First-principles data

Cs2YAgF6 in Fm-3m, +3% biaxial strain in the (110) plane
functional: r2SCAN meta-GGA
volume: 20.1 Å³/atom

tetragonal NaBH4 in #137
functional: MACE-MPA-0 (machine-learned potential)
volume: 9.6 Å³/atom

B1 BaS, at 0.5 GPa
functional: DFT (PBE)
volume: 33.0 Å³/atom
expt.: BaS (Fm-3m) at ambient pressure: volume = 32.58 Å³/atom (diffraction)

Ta2AsP in Imm2, +1.5% uniaxial strain along [010]
functional: r2SCAN meta-GGA
volume: 16.6 Å³/atom

Pt
functional: DFT (PBE)
volume: 15.6 Å³/atom
expt.: volume = 15.09 Å³/atom (diffraction)

tetragonal Ba2RuNbO6 in #123
functional: DFT (PBEsol)
volume: 13.1 Å³/atom

ZnMn2O4 in Imma, -0.5% biaxial strain in the (001) plane
functional: PET-OMat-S (machine-learned potential)
volume: 11.3 Å³/atom
expt.: unstrained ZnMn2O4 (I41/amd): volume = 10.80 Å³/atom (diffraction)

Co3NiSi8 in Pm-3m
functional: DFT (PBEsol)
volume: 12.7 Å³/atom

tetragonal Fe2Pd3 in #139
functional: DFT (PBE)
volume: 14.5 Å³/atom

rhombohedral BiAlO3
functional: MACE-MPA-0 (machine-learned potential)
volume: 11.6 Å³/atom

orthorhombic TiRu3Al6 in #38, -1% isotropic strain within the (010) plane
functional: PET-MAD-S 1.6 (machine-learned potential)
volume: 13.9 Å³/atom

monoclinic WSeTe in #6, -1% isotropic strain within the (001) plane
functional: PBE+D3(BJ)
volume: 22.7 Å³/atom

TiSiO4 in Cmmm, +1.6% biaxial strain in the (010) plane
functional: DFT (PBE)
volume: 9.6 Å³/atom

In2GaN3 in P3m1
functional: PET-OMAD-S (machine-learned potential)
volume: 14.1 Å³/atom

Co3Ag in P-6m2
functional: EAM (force field)
volume: 12.8 Å³/atom

BaZrSb6 in C2/m
functional: DFT (PBE)
volume: 32.4 Å³/atom

Li2MnN2 in P-3m1
functional: r2SCAN meta-GGA
volume: 8.3 Å³/atom

NiPd2Zn in P4/mmm
functional: DFT (PBEsol)
volume: 13.1 Å³/atom

NaCl-type LaSe
functional: PET-MAD-S 1.6 (machine-learned potential)
volume: 28.4 Å³/atom
expt.: volume = 27.60 Å³/atom (diffraction)

monoclinic CrPtTe4 in #10, at 8 GPa
functional: rev-vdW-DF2
volume: 22.8 Å³/atom

trigonal PbCdSb4O12 in #162
functional: DFT (PBEsol)
volume: 13.7 Å³/atom

trigonal NaAgCl2 in #156
functional: PET-OMAD-S (machine-learned potential)
volume: 21.1 Å³/atom

TaNbSe5 in I4mm, at 8 GPa
functional: MACE-MPA-0 (machine-learned potential)
volume: 25.8 Å³/atom

cubic CoCuAl4O8 in #216
functional: MACE-MPA-0 (machine-learned potential)
volume: 9.8 Å³/atom